{"formula": "AuZnAs", "sg": "#216", "xc": "PBEsol", "volume [Å³/atom]": 19.1}
{"formula": "Ta3Sb", "sg": "Pm-3n", "xc": "LDA", "volume [Å³/atom]": 17.5, "observed": "volume 18.24 Å³/atom (diffraction)"}
{"formula": "beta-brass (CuZn)", "sg": "Pm-3m", "case": "+2% biaxial strain in the (111) plane", "xc": "PBEsol", "density of states within about 0.2 eV of the Fermi level [states/eV per atom]": 0.248, "mean Fermi velocity [10⁵ m/s]": 13.23, "Drude plasma energy (mean over directions) [eV]": 9.682, "Drude plasma energy (in the basal plane) [eV]": 9.660, "Drude plasma energy (along c) [eV]": 9.727, "resistivity times mean free path, ρλ (mean over directions) [10⁻¹⁶ Ω m²]": 7.105}
{"formula": "KAuF4", "sg": "#140", "xc": "PET-OMAD-S (machine-learned potential)", "bulk modulus [GPa]": 22}